Relaxed structures from a DFT study of I on S's site in Sb2S3 (Pnma)

They can include metastable forms and reference structures, such as a clean host or a free molecule. Learned potentials proposed many of the starting structures, and made any amorphous part.

A periodic cell (IS35Sb24, charge -1), relaxed in r2SCAN+rVV10 with forces of up to 0.13 eV/Å left:
60
Lattice="0 0 -11.2231 0 -11.4668 0 -11.522 0 0" pbc="T T T"
Sb -7.757 -10.597 -11.154
Sb -0.023 -10.23 -11.211
Sb -9.409 -6.985 -10.713
Sb -2.05 -6.898 -10.625
Sb -5.784 -6.888 -10.375
S -1.982 -1.163 -10.391
S -5.91 -1.293 -10.328
S -9.461 -1.218 -10.271
S -9.611 -9.161 -9.54
S -1.898 -9.112 -9.542
S -5.745 -9.161 -9.4
Sb -0.424 -2.699 -9.16
Sb -3.432 -2.76 -9.148
Sb -7.683 -2.473 -9.131
S -7.691 -6.268 -8.717
S -3.819 -6.261 -8.719
I -11.497 -5.962 -8.514
S -3.754 -0.652 -7.352
S -0.11 -0.597 -7.316
S -7.66 -0.546 -7.331
Sb -7.658 -8.316 -7.213
Sb -3.817 -8.349 -7.23
Sb -11.47 -8.549 -6.711
S -5.725 -3.561 -6.503
S -9.62 -3.506 -6.509
S -1.915 -3.53 -6.303
S -5.722 -7.221 -5.978
S -9.525 -7.226 -5.798
S -1.894 -7.234 -5.833
Sb -9.62 -1.215 -5.684
Sb -5.733 -1.246 -5.685
Sb -1.944 -1.15 -5.624
Sb -7.679 -4.561 -4.762
Sb -11.502 -4.563 -4.739
Sb -3.879 -4.59 -4.741
S -3.866 -10.011 -4.58
S -7.678 -10.023 -4.528
S -0.016 -9.946 -4.481
S -7.672 -2.286 -3.816
S -3.904 -2.354 -3.7
S -11.467 -2.316 -3.693
Sb -5.774 -8.934 -3.328
Sb -2.01 -8.84 -3.273
Sb -9.463 -8.849 -3.125
S -5.797 -5.229 -2.961
S -1.901 -5.227 -2.969
S -9.561 -5.194 -2.936
S -9.603 -10.965 -1.78
S -5.733 -10.93 -1.79
S -1.937 -10.886 -1.796
Sb -1.912 -3.083 -1.707
Sb -9.556 -3.085 -1.55
Sb -5.788 -3.123 -1.543
S -11.51 -7.992 -1.077
S -7.661 -8.028 -1.045
S -3.859 -7.969 -1.011
S -3.775 -4.211 -0.262
S -0.024 -4.133 -0.27
S -7.685 -4.261 -0.195
Sb -3.858 -10.29 -0.038

A periodic cell (IS35Sb24, charge +1), relaxed in HSE06:
60
Lattice="0 0 -11.2231 0 -11.4668 0 -11.522 0 0" pbc="T T T"
Sb -9.454 -6.979 -10.672
Sb -2.059 -6.986 -10.685
Sb -5.753 -6.878 -10.356
S -9.602 -1.398 -10.183
S -5.782 -1.449 -10.163
S -1.96 -1.4 -10.183
S -5.757 -9.167 -9.479
S -9.617 -9.138 -9.544
S -1.905 -9.141 -9.546
Sb -7.706 -2.507 -8.906
Sb -3.853 -2.506 -8.906
Sb -0.017 -2.419 -8.919
S -7.683 -6.293 -8.741
S -3.826 -6.296 -8.746
I 0.001 -5.971 -8.53
S -7.695 -0.542 -7.364
S -3.848 -0.541 -7.365
S -0.012 -0.49 -7.342
Sb -7.663 -8.31 -7.238
Sb -3.82 -8.31 -7.236
Sb -11.496 -8.455 -6.81
S -9.614 -3.414 -6.614
S -5.761 -3.435 -6.628
S -1.91 -3.417 -6.613
S -5.74 -7.256 -5.981
S -9.532 -7.261 -5.835
S -1.937 -7.254 -5.848
Sb -9.592 -1.189 -5.624
Sb -5.774 -1.202 -5.634
Sb -1.953 -1.188 -5.63
Sb -7.675 -4.54 -4.873
Sb -3.836 -4.538 -4.871
Sb -11.516 -4.527 -4.848
S -7.691 -10.069 -4.547
S -3.867 -10.069 -4.548
S -0.016 -9.965 -4.548
S -7.675 -2.298 -3.908
S -3.855 -2.301 -3.904
S -0.002 -2.293 -3.868
Sb -5.778 -8.984 -3.369
Sb -2.001 -8.939 -3.252
Sb -9.554 -8.942 -3.242
S -5.756 -5.195 -3.152
S -9.587 -5.171 -3.129
S -1.92 -5.17 -3.128
S -9.606 -10.947 -1.755
S -1.923 -10.941 -1.757
S -5.766 -10.898 -1.734
Sb -9.586 -3.187 -1.605
Sb -5.746 -3.244 -1.585
Sb -1.905 -3.184 -1.606
S 0.001 -8.05 -1.052
S -7.672 -8.054 -1.009
S -3.852 -8.054 -1.009
S -11.504 -4.227 -0.358
S -7.673 -4.299 -0.332
S -3.814 -4.293 -0.333
Sb -7.709 -10.321 -0.007
Sb -3.83 -10.323 -0.007
Sb -0.009 -10.277 0

A periodic cell (IS35Sb24, charge +1), relaxed in DD-RSH-CAM:
60
Lattice="0 0 -11.2231 0 -11.4668 0 -11.522 0 0" pbc="T T T"
Sb -9.454 -6.977 -10.673
Sb -2.059 -6.984 -10.686
Sb -5.753 -6.878 -10.358
S -9.602 -1.396 -10.188
S -5.783 -1.449 -10.167
S -1.962 -1.398 -10.188
S -5.757 -9.169 -9.476
S -9.617 -9.139 -9.543
S -1.905 -9.143 -9.546
Sb -7.707 -2.511 -8.908
Sb -3.854 -2.51 -8.907
Sb -0.018 -2.419 -8.922
S -7.683 -6.29 -8.739
S -3.826 -6.292 -8.745
I 0 -5.965 -8.527
S -7.695 -0.541 -7.365
S -3.849 -0.54 -7.366
S -0.013 -0.487 -7.342
Sb -7.663 -8.312 -7.237
Sb -3.818 -8.311 -7.235
Sb -11.495 -8.46 -6.807
S -9.614 -3.416 -6.614
S -5.761 -3.438 -6.629
S -1.909 -3.419 -6.613
S -5.739 -7.255 -5.977
S -9.531 -7.26 -5.83
S -1.935 -7.252 -5.844
Sb -9.592 -1.187 -5.623
Sb -5.775 -1.2 -5.633
Sb -1.954 -1.187 -5.628
Sb -7.675 -4.542 -4.874
Sb -3.835 -4.54 -4.872
Sb -11.515 -4.528 -4.848
S -7.693 -10.073 -4.552
S -3.868 -10.072 -4.553
S -0.017 -9.971 -4.548
S -7.675 -2.296 -3.908
S -3.856 -2.299 -3.903
S -0.003 -2.29 -3.866
Sb -5.779 -8.984 -3.373
Sb -2.002 -8.936 -3.253
Sb -9.554 -8.94 -3.242
S -5.756 -5.197 -3.151
S -9.587 -5.172 -3.127
S -1.92 -5.171 -3.126
S -9.606 -10.95 -1.756
S -1.923 -10.944 -1.759
S -5.766 -10.902 -1.736
Sb -9.585 -3.183 -1.603
Sb -5.745 -3.242 -1.583
Sb -1.904 -3.179 -1.605
S 0.001 -8.049 -1.054
S -7.669 -8.052 -1.011
S -3.855 -8.052 -1.012
S -11.503 -4.227 -0.354
S -7.673 -4.3 -0.328
S -3.813 -4.294 -0.329
Sb -7.708 -10.322 -0.006
Sb -3.831 -10.325 -0.006
Sb -0.009 -10.278 0

A periodic cell (IS35Sb24, charge -1), relaxed in DD-RSH-CAM with forces of up to 0.12 eV/Å left:
60
Lattice="0 0 -11.2231 0 -11.4668 0 -11.522 0 0" pbc="T T T"
Sb -9.365 -6.927 -10.607
Sb -2.093 -6.882 -10.558
Sb -5.674 -6.886 -10.306
S -9.578 -1.377 -10.189
S -5.766 -1.448 -10.16
S -1.95 -1.4 -10.203
S -9.616 -9.164 -9.68
S -1.849 -9.144 -9.682
S -5.773 -9.211 -9.569
Sb -3.844 -2.567 -8.95
Sb -0.007 -2.474 -9.003
Sb -7.692 -2.525 -8.934
S -7.661 -6.297 -8.75
S -3.79 -6.348 -8.764
I -11.475 -6.009 -8.517
S -7.679 -0.581 -7.364
S -3.828 -0.585 -7.401
S -11.498 -0.537 -7.357
Sb -7.708 -8.239 -6.951
Sb -3.527 -8.74 -6.814
Sb -0.581 -8.974 -6.731
S -5.724 -3.477 -6.671
S -9.604 -3.454 -6.601
S -1.897 -3.427 -6.634
S -5.779 -7.195 -5.865
S -1.979 -7.121 -5.799
S -9.405 -7.113 -5.677
Sb -1.911 -1.152 -5.722
Sb -5.773 -1.264 -5.632
Sb -9.528 -1.239 -5.574
Sb -7.744 -4.702 -4.9
Sb -3.871 -4.551 -4.886
Sb -0.019 -4.535 -4.893
S -7.661 -10.06 -4.605
S -3.875 -10.044 -4.593
S -0.053 -10.022 -4.474
S -11.497 -2.301 -3.893
S -7.655 -2.333 -3.937
S -3.857 -2.309 -3.911
Sb -5.797 -8.862 -3.47
Sb -9.523 -8.83 -3.324
Sb -1.905 -8.848 -3.052
S -5.745 -5.191 -3.133
S -9.59 -5.149 -3.119
S -1.908 -5.133 -3.119
S -9.563 -10.918 -1.87
S -5.726 -10.859 -1.836
S -1.976 -10.946 -1.809
Sb -5.735 -3.193 -1.644
Sb -9.55 -3.112 -1.648
Sb -1.883 -3.119 -1.645
S -0.011 -8.068 -1.248
S -7.671 -8.012 -1.072
S -3.829 -8.007 -1.044
S -11.47 -4.15 -0.379
S -7.661 -4.249 -0.359
S -3.794 -4.224 -0.375
Sb -7.683 -10.28 -0.095
Sb -11.477 -10.239 -0.088
Sb -3.901 -10.269 -0.027

A periodic cell (IS35Sb24, charge -1), relaxed in HSE06:
60
Lattice="0 0 -11.2231 0 -11.4668 0 -11.522 0 0" pbc="T T T"
Sb -9.335 -6.91 -10.588
Sb -2.103 -6.853 -10.521
Sb -5.663 -6.864 -10.319
S -9.584 -1.383 -10.189
S -5.768 -1.448 -10.165
S -1.946 -1.403 -10.217
S -9.627 -9.147 -9.683
S -1.848 -9.121 -9.661
S -5.766 -9.19 -9.586
Sb -3.842 -2.563 -8.976
Sb -0.012 -2.466 -8.999
Sb -7.697 -2.517 -8.93
S -3.808 -6.303 -8.78
S -7.644 -6.296 -8.748
I -11.474 -5.994 -8.499
S -7.677 -0.579 -7.366
S -3.819 -0.595 -7.409
S -11.513 -0.534 -7.368
Sb -7.709 -8.247 -6.939
Sb -3.437 -8.877 -6.758
Sb -0.533 -8.94 -6.69
S -5.722 -3.479 -6.679
S -9.614 -3.449 -6.616
S -1.897 -3.431 -6.632
S -5.806 -7.21 -5.839
S -1.977 -7.138 -5.797
S -9.42 -7.121 -5.688
Sb -1.906 -1.154 -5.736
Sb -5.772 -1.272 -5.631
Sb -9.517 -1.246 -5.571
Sb -7.77 -4.721 -4.906
Sb -3.906 -4.561 -4.892
Sb -0.046 -4.537 -4.916
S -7.666 -10.06 -4.603
S -3.897 -10.078 -4.575
S -0.034 -10.031 -4.456
S -7.663 -2.336 -3.964
S -11.497 -2.31 -3.904
S -3.866 -2.323 -3.916
Sb -5.792 -8.824 -3.528
Sb -9.522 -8.844 -3.325
S -9.59 -5.157 -3.126
S -5.766 -5.182 -3.14
S -1.915 -5.136 -3.133
Sb -1.854 -8.832 -2.962
S -9.563 -10.918 -1.858
S -1.971 -10.948 -1.79
S -5.73 -10.838 -1.837
Sb -1.879 -3.122 -1.672
Sb -5.74 -3.182 -1.648
Sb -9.555 -3.131 -1.646
S -0.022 -8.081 -1.255
S -7.686 -8.009 -1.08
S -3.811 -7.998 -1.044
S -11.475 -4.159 -0.4
S -7.66 -4.247 -0.361
S -3.802 -4.203 -0.398
Sb -7.666 -10.284 -0.13
Sb -3.927 -10.254 -0.019
Sb -11.48 -10.233 -0.049

A periodic cell (IS35Sb24, charge -1), relaxed in r2SCAN+rVV10:
60
Lattice="0 0 -11.2231 0 -11.4668 0 -11.522 0 0" pbc="T T T"
Sb -9.338 -6.903 -10.588
Sb -2.096 -6.837 -10.528
Sb -5.672 -6.851 -10.313
S -9.582 -1.375 -10.211
S -5.773 -1.443 -10.184
S -1.952 -1.392 -10.235
S -1.848 -9.124 -9.659
S -5.756 -9.193 -9.553
S -9.63 -9.148 -9.65
Sb -3.847 -2.597 -8.992
Sb -0.011 -2.484 -9.017
Sb -7.7 -2.543 -8.938
S -3.807 -6.279 -8.752
S -7.65 -6.264 -8.717
I -11.468 -5.991 -8.496
S -7.678 -0.556 -7.39
S -3.826 -0.582 -7.433
S -11.51 -0.513 -7.388
Sb -7.713 -8.279 -6.949
Sb -3.433 -8.883 -6.8
Sb -0.511 -8.953 -6.707
S -5.726 -3.496 -6.692
S -9.613 -3.452 -6.618
S -1.899 -3.438 -6.636
S -5.79 -7.205 -5.86
S -1.973 -7.135 -5.802
S -9.431 -7.12 -5.694
Sb -1.91 -1.141 -5.731
Sb -5.771 -1.258 -5.64
Sb -9.522 -1.222 -5.577
Sb -7.77 -4.743 -4.901
Sb -3.899 -4.579 -4.885
Sb -0.046 -4.548 -4.895
S -7.667 -10.061 -4.623
S -3.895 -10.094 -4.582
S -0.029 -10.054 -4.455
S -11.503 -2.292 -3.884
S -7.664 -2.323 -3.944
S -3.866 -2.314 -3.902
Sb -5.786 -8.807 -3.547
Sb -9.527 -8.823 -3.319
S -9.595 -5.179 -3.094
S -5.765 -5.207 -3.116
S -1.916 -5.155 -3.103
Sb -1.876 -8.813 -2.989
S -9.556 -10.94 -1.868
S -1.963 -10.956 -1.805
S -5.734 -10.863 -1.841
Sb -1.886 -3.098 -1.657
Sb -5.746 -3.16 -1.644
Sb -9.552 -3.108 -1.636
S -0.015 -8.062 -1.255
S -7.671 -7.997 -1.089
S -3.823 -7.986 -1.055
S -11.476 -4.165 -0.379
S -3.808 -4.215 -0.379
S -7.659 -4.256 -0.338
Sb -7.667 -10.29 -0.112
Sb -11.474 -10.251 -0.047
Sb -3.917 -10.276 -0.016

A periodic cell (IS35Sb24, charge -1), relaxed in DD-RSH-CAM with forces of up to 0.15 eV/Å left:
60
Lattice="0 0 -11.2231 0 -11.4668 0 -11.522 0 0" pbc="T T T"
Sb -9.338 -6.909 -10.591
Sb -2.101 -6.853 -10.528
Sb -5.661 -6.862 -10.323
S -9.585 -1.38 -10.194
S -5.768 -1.445 -10.169
S -1.948 -1.4 -10.222
S -9.629 -9.146 -9.677
S -1.847 -9.123 -9.656
S -5.762 -9.192 -9.582
Sb -3.843 -2.568 -8.978
Sb -0.013 -2.467 -9.001
Sb -7.698 -2.521 -8.933
S -3.804 -6.301 -8.776
S -7.643 -6.295 -8.747
I -11.476 -5.984 -8.497
S -7.677 -0.579 -7.367
S -3.82 -0.593 -7.411
S -11.513 -0.53 -7.369
Sb -7.711 -8.254 -6.945
Sb -3.45 -8.875 -6.778
Sb -0.51 -8.937 -6.695
S -5.721 -3.482 -6.682
S -9.617 -3.451 -6.618
S -1.896 -3.431 -6.632
S -5.807 -7.21 -5.841
S -1.979 -7.151 -5.797
S -9.419 -7.123 -5.688
Sb -1.906 -1.149 -5.735
Sb -5.769 -1.27 -5.631
Sb -9.518 -1.245 -5.571
Sb -7.773 -4.721 -4.905
Sb -3.906 -4.564 -4.894
Sb -0.049 -4.539 -4.917
S -7.67 -10.059 -4.606
S -3.892 -10.074 -4.577
S -0.037 -10.031 -4.453
S -7.663 -2.334 -3.961
S -11.498 -2.309 -3.903
S -3.866 -2.324 -3.914
Sb -5.791 -8.823 -3.534
Sb -9.526 -8.839 -3.317
S -9.592 -5.161 -3.123
S -5.766 -5.186 -3.139
S -1.915 -5.138 -3.131
Sb -1.862 -8.835 -2.957
S -9.563 -10.92 -1.858
S -1.968 -10.955 -1.786
S -5.73 -10.839 -1.833
Sb -1.878 -3.118 -1.67
Sb -5.739 -3.182 -1.647
Sb -9.554 -3.13 -1.645
S -0.019 -8.07 -1.25
S -7.679 -8.006 -1.074
S -3.814 -7.995 -1.043
S -7.66 -4.252 -0.357
S -11.475 -4.161 -0.395
S -3.8 -4.206 -0.394
Sb -7.668 -10.285 -0.125
Sb -11.483 -10.229 -0.051
Sb -3.921 -10.256 -0.019
